Calculated properties

At the DFT-PBEsol level, pyrochlore Gd2Sn2O7 shows a unit cell dimension a of 10.46 Å, a volumetric mass density of 7.705 g/cm3, an average distance from each atom to its closest neighbor of 2.119 Å, a min. O–1NN distance of 2.064 Å and a distance from oxygen to the furthest atom in its first coordination sphere of 2.265 Å. Experimentally, Gd2Sn2O7 (Fd-3m) has a = 10.46 Å (pyrochlore).
According to DFT-r2SCAN, YRu (Pm-3m) has a formation energy per atom of -0.31 eV/atom.
According to HSE12s, TiOsFeAl (F-43m) (+2.4% biaxial strain in the (001) plane) has a calculated band-gap energy of 0.00 eV.
At the PET-OMat-S (machine-learned potential) level, HfMnIrRh (F-43m) (remark: without LO-TO splitting) shows a highest phonon wavenumber at q = 0 (without LO–TO splitting) of 195 cm-1.
According to DFT-HSE06, PdS2 (Pnnm) (+1.2% biaxial strain in the (100) plane) has a calculated band-gap energy of 0.00 eV. Measurements on unstrained PdS2 (Pbca) find a band gap of 0.7 eV.
At the DFT-r2SCAN level, A-type Ce2O3 (-3% biaxial strain in the (11-20) plane) shows a net magnetization of 0.40 μB/atom.
According to rVV10, TiSnTaS6 (R3) (+1.6% biaxial strain in the (0001) plane) has an electronic DOS in a window of about ±0.2 eV centered on the Fermi energy of 0.231 states/eV per atom, a strain energy per atom of 4.903 meV per atom and a direction-averaged in-plane stress σ_ip (positive for tension) of 2.200 GPa.
According to DFT-PBEsol, Al2PAs (R3m) (remark: doubtful: it relaxed to a cell whose proportions differ from the given one's by over 8%) has a lowest q = 0 optical phonon frequency ν_opt (minus sign if imaginary) of 85.15 cm-1, a relative permittivity ε_r (electronic contribution, averaged over directions) of 8.898, a n_∞ (orientational average) of 2.983 and a signed birefringence (n_ε − n_ω) of 0.001.
According to HSE06+D3, ordered AlTe0.5Se0.5 (P63mc) (remark: without LO-TO splitting) has a highest phonon wavenumber at q = 0 (without LO–TO splitting) of 453 cm-1.
At the SevenNet-l3i5 (machine-learned potential) level, Al2B4SbAs5 (Cm) shows a formation energy per atom of 0.04 eV/atom.
According to HSE12s, alpha-Fe2O3 (R-3c) has a maximum local spin moment of 4.348 μ_B. Measurements on Fe2O3 (R-3c) find an ordered moment of 5 μB (α, corundum, for Fe, approximate, neutron diffraction).
At the DFT-HSE06 level, a sheet of HfZrTi2Se8 (+1% uniaxial strain in its plane, at right angles to a shortest lattice vector, other dimensions held) shows a calculated minimum vertical band gap of 0.664 eV, a strain energy per atom of 0.786 meV per atom and an in-plane uniaxial stress (+ tensile, − compressive) of 0.726 N/m.
According to BLYP, Pt6SiSb (P4/mmm) has a formation energy per atom of -0.10 eV/atom.
According to DFT-r2SCAN, MgIn2HfO6 (R-3) has a m_h* (harmonic average over directions) of 1.649 m₀, a Poisson's ratio (Hill) of 0.270, a polycrystalline longitudinal elastic wave velocity v_l of 5.900 km s⁻¹, a S-wave velocity of the polycrystalline material of 3.311 km s⁻¹ and an elastic Debye temperature θ_D of 474.3 K.
According to HSE06+D3, SbAs3Se6 (P21/m) (+0.8% uniaxial strain along [100]) has a calculated band-gap energy of 0.94 eV.
At the DFT-HSE06 level, LiCu2TaSeS3 (Ima2) shows a V/N of 24.1 Å^3/atom.